DFT results

Calculations on orthorhombic B2NP in Pmm2 (at 0.5 GPa) with GFN1-xTB (tight binding) yield a conduction-band effective mass of 0.56 m0.

Calculations on trigonal tantalum niobium vanadium nitride (TaNbVN3) in P3m1 (-1.5% axial strain in the [0001] direction) with revPBE yield a calculated band gap of 0.00 eV.

With GLLB-SC, we obtain for trigonal indium aluminum nitride (InAlN2) in P3m1 (-1% biaxial strain parallel to (0001)) a calculated band gap of 1.84 eV. When Al0.5In0.5N (alloy, wurtzite, P63mc) is measured, the optical gap is 2.56 eV (film, sputtered on sapphire, degenerate n-type 10^20-10^21 cm-3, Burstein-Moss shifted).

Calculations on tetragonal AuIn4 intermetallic in I4/mmm with PET-OMat-S (machine-learned potential) (remark: doubtful: it relaxed to a cell whose proportions differ from the given one's by over 8%) yield an enthalpy of formation of -0.06 eV atom⁻¹.

With MACE-MPA-0 (machine-learned potential), we obtain for tetragonal barium lead niobium oxide (BaPbNb2O6) in P4/mmm a G_H of 56.62 GPa, a VRH-averaged elastic modulus E of 152.6 GPa, an elastic constant C11 of 285.8 GPa, an elastic constant C12 of 110.2 GPa, an elastic constant C13 of 114.4 GPa and an elastic constant C33 of 257.8 GPa.

Calculations on monoclinic zirconium titanium oxide (ZrTi3O8) in C2/m (at 6 GPa) with PBE yield a harmonic average of the effective mass of holes over crystal directions of 2.340 m0.

With rigid-ion Morse (force field), we obtain for tetragonal magnesium zinc oxide (Mg5Zn2O7) in I4/mmm (+1.2% axial strain in the [001] direction) an energy difference ΔE with respect to the unstrained lattice of 0.965 meV atom⁻¹ and a uniaxial stress σ (positive in tension) of 2.687 GPa.

With HSE06@PBE, we obtain for cubic SrF2 in Fm-3m (+2.4% biaxial strain in the (110) plane) a calculated min. direct gap of 8.982 eV.

Calculations on monoclinic MnFeCoNi intermetallic in P2/m (-1.5% biaxial strain parallel to (001)) with MEAM (force field) yield an energy difference ΔE with respect to the unstrained lattice of 5.678 meV atom⁻¹ and a mean in-plane normal stress in the tension-positive convention of -5.483 GPa.

With rev-vdW-DF2, we obtain for monoclinic tin zinc oxide (Sn7ZnO8) in Cm (-1% axial strain in the [100] direction) a conduction-band effective mass of 0.47 m0.

Calculations on orthorhombic Ga5P2As3 in Imm2 with r2SCAN yield a harmonic average of the effective mass of holes over crystal directions of 0.181 m0.

Calculations on CuFeCl4 in Cmmm with PBEsol (remark: doubtful) yield a maximum local spin moment of 3.595 μB.

Calculations on PbHfO3 in Amm2 with LDA yield a calculated min. direct gap of 2.748 eV. Measurements on PbHfO3 (perovskite, Pbam) find a band gap of 3.4 eV (optical measurement).

Calculations on a 2D form of ZrSSe with HSE06@PBE (remark: doubtful) yield an E_vac − E_VBM of 6.29 eV.

With HSE06@PBE, we obtain for tetragonal thallium gallium telluride (TlGaTe2) in I4/mcm a calculated min. direct gap of 0.614 eV.

Calculations on Pt with WC yield an elastic constant C44 of 76.83 GPa, an isotropic Poisson ratio (VRH) of 0.394, a longitudinal wave velocity of the polycrystalline aggregate of 4.164 km s⁻¹, a S-wave velocity of the polycrystalline material of 1.743 km s⁻¹ and a Debye temperature (elastic) of 236.8 K. In experiments on it, the C44 is 76.5 GPa (fcc), the Poisson's ratio is 0.393, the longitudinal speed of sound is 3.96 km/s (polycrystal, 293 K), the transverse speed of sound is 1.76 km/s and the Debye temperature is 237 K (compiled low-temperature limit).

With Stillinger-Weber (force field), we obtain for Zn4Te3S in P-43m (-0.8% biaxial strain in the (001) plane) an average volume per atom of 25.9 Å^3/atom.

With rev-vdW-DF2, we obtain for monoclinic ScInGe2Al2O8 in Pm (at 3 GPa) a calculated band gap of 2.09 eV.

Calculations on trigonal cesium barium zirconium sulfide (Cs2BaZrS4) in P-3m1 with PBE yield a density of states within about 0.2 eV of the Fermi energy of 1.009 states/eV per atom.

With MACE-MPA-0 (machine-learned potential), we obtain for trigonal lithium strontium magnesium oxide (Li2Sr2Mg2O5) in P-3m1 (remark: without LO-TO splitting) a highest optical phonon frequency at Γ of 573 1/cm.

With PBE, we obtain for YScAlN3 in P3m1 an elastic constant C13 of 86.97 GPa, an elastic constant C33 of 410.8 GPa, an elastic constant C44 of 113.0 GPa, an isotropic Poisson ratio (VRH) of 0.258, a longitudinal wave velocity of the polycrystalline aggregate of 8.318 km s⁻¹ and a S-wave velocity of the polycrystalline material of 4.753 km s⁻¹.

Calculations on monoclinic Ge2Si3 in C2/m (+2.4% biaxial strain parallel to (001)) with GFN1-xTB (tight binding) (remark: doubtful: the gap is so narrow that the bands may be inverted) yield a harmonic average of the effective mass of holes over crystal directions of 0.257 m0.

Calculations on cubic Ca3NP in Pm-3m with PBEsol yield a calculated band gap of 0.69 eV.

Calculations on trigonal WGeC2 in P3m1 with PBEsol yield an average volume per atom of 12.3 Å^3/atom.

With PBEsol0, we obtain for tetragonal Ag2ClI in P4mm a calculated band gap of 2.65 eV.

Calculations on cubic GaN with PBE yield an average volume per atom of 12.2 Å^3/atom. Measurements on GaN (P63mc) find a volume of 11.52 Å³/atom (diffraction).

With MACE-MPA-0 (machine-learned potential), we obtain for tetragonal zinc tin oxide (ZnSn3O4) in P4/mmm an enthalpy of formation of -1.11 eV atom⁻¹.

With WC, we obtain for TaNiSi2 in P4/mmm (remark: doubtful: it includes the strain energy of another functional's geometry) an enthalpy of formation of -0.31 eV atom⁻¹.

With PBE, we obtain for PdAu2Sn in P3m1 (at 8 GPa) an average volume per atom of 18.1 Å^3/atom.

With SevenNet-0 (machine-learned potential), we obtain for tetragonal MnFe3Ni12 intermetallic in P4/mmm (-1.6% biaxial strain parallel to (001)) an average volume per atom of 11.0 Å^3/atom.

With PBE+D3(BJ), we obtain for trigonal hafnium zirconium selenide (Hf2ZrSe6) in P-3m1 (under biaxial strain of +1.6% in the (0001) plane, other dimensions fixed) a lowest zone-center optical phonon frequency (negative if imaginary) of 19.69 1/cm.

With PET-OMAD-S+D3(BJ) (machine-learned potential), we obtain for cubic InN (under biaxial strain of -4.5% in the (001) plane, other dimensions fixed) an energy difference ΔE with respect to the unstrained lattice of 62.94 meV atom⁻¹ and a mean in-plane normal stress in the tension-positive convention of -16.28 GPa.